Computed values

| formula | symmetry | case | theory | remark | atomic volume [Å³ per atom] | experimental value |
|---|---|---|---|---|---|---|
| ZrHf2PtS8 | P3m1 | - | rev-vdW-DF2 | - | 21.3 | - |
| Pb₂SiGe₂ | Cm, No. 8 | uniaxially strained by +1% along [100] | PET-MAD-S 1.6 (machine-learned potential) | - | 29.0 | - |
| SrAgSn | P6̄m2, No. 187 | - | PBEsol | - | 26.6 | - |
| FePt3Ni4 | Immm | - | PBEsol | - | 12.4 | - |
| Hf₄AlC₃ | P6₃/mmc, No. 194 | (112̄0)-plane biaxial strain: +0.5% | r2SCAN | - | 14.6 | - |
| Sc₂GeO₄ | Fd3̄m, No. 227 | - | PET-OMat-S (machine-learned potential) | - | 13.5 | - |
| Gd2S3-type yttrium sesquioxide | Pnma, No. 62 | uniaxially strained by -1% along [010] | HSE06 | - | 12.7 | unstrained Y2O3 (Ia-3): volume = 14.87 Å³/atom (diffraction) |
| Tl2TeCl4Br2 | I4/mmm | - | r2SCAN | - | 30.5 | - |
| SrPb₅Te₆ | C2/m, No. 12 | - | PBEsol | - | 34.0 | - |
| Ti₃GeO | Cmcm, No. 63 | - | PBEsol | - | 13.0 | - |
| Y₃RuSn₃Ge₂ | P6̄2m, No. 189 | uniaxially strained by +1.5% along [11̄00] | r2SCAN | - | 22.4 | - |
| Co₂Al₃ | P3̄m1, No. 164 | - | PET-OMat-S (machine-learned potential) | - | 13.7 | - |
| Cu₄Lu₄Se₇S | Imm2, No. 44 | - | PET-MAD-S 1.6 (machine-learned potential) | - | 24.9 | - |
| YRu₄Si₆ | I4̄2m, No. 121 | - | r2SCAN | - | 16.1 | - |
| VAu₄ | C2/m, No. 12 | (001)-plane biaxial strain: -1.6% | PBEsol | - | 16.2 | - |
| TiZnAl | P63/mmc | - | MACE-MPA-0 (machine-learned potential) | - | 15.3 | - |
| UMn2Ge2 | I4/mmm | +1.2% biaxial strain in the (001) plane | HISS | doubtful | 20.2 | unstrained UMn2Ge2 (I4/mmm): volume = 17.12 Å³/atom (diffraction) |
| Ti₅Si | R32, No. 155 | - | PBEsol | - | 15.7 | - |
| CeCO | C2/m | - | MACE-MPA-0 (machine-learned potential) | - | 15.1 | - |
| beta-plumbous oxide | - | uniaxially strained by -0.8% along [001] | HSE06+D3 | - | 20.0 | unstrained PbO (Pbcm): volume = 19.22 Å³/atom (diffraction) |
| CsAuTe | Cmcm, No. 63 | - | N12 | - | 44.0 | CsAuTe (Pmma): volume = 39.55 Å³/atom (diffraction) |
| Mn₃Fe₃Co₂Ni₂ | P4mm, No. 99 | - | BEEF-vdW | doubtful | 11.3 | - |
| In2AgAu3Sn3 | P3m1 | - | r2SCAN | - | 23.6 | - |
| Zr₄MnPdP₂ | Pm, No. 6 | - | PBEsol | - | 17.2 | - |
| Pd₃Ni₁₃ | P6̄m2, No. 187 | under an applied pressure of 5 GPa | PBEsol | - | 11.0 | - |
| PtAg3 | Pm-3m | - | vdW-DF-cx | - | 16.4 | - |
| C₅BCl₂MnO₅ | Fdd2, No. 43 | under an applied pressure of 3 GPa | r2SCAN+D3(BJ) | - | 14.2 | C5BCl2MnO5 (Fdd2) at ambient pressure: volume = 17.30 Å³/atom (173 K, diffraction) |
| HgSnSeTe | P63mc | - | r2SCAN+rVV10 | - | 33.1 | - |
| SnTe3 | P4/nmm | started as P21/m | vdW-DF-cx | - | 31.3 | - |
| AuCuBi2O2S2 | P-4m2 | - | r2SCAN+D3(BJ) | - | 16.7 | - |
| C₄Cl₆ | C2/m, No. 12 | under an applied pressure of 1.5 GPa | vdW-DF3-opt1 | - | 19.6 | - |
| DyPo | R3̄m, No. 166 | (112̄0)-plane biaxial strain: +2.4% | PBEsol | - | 33.0 | unstrained DyPo (Fm-3m): volume = 29.99 Å³/atom (diffraction) |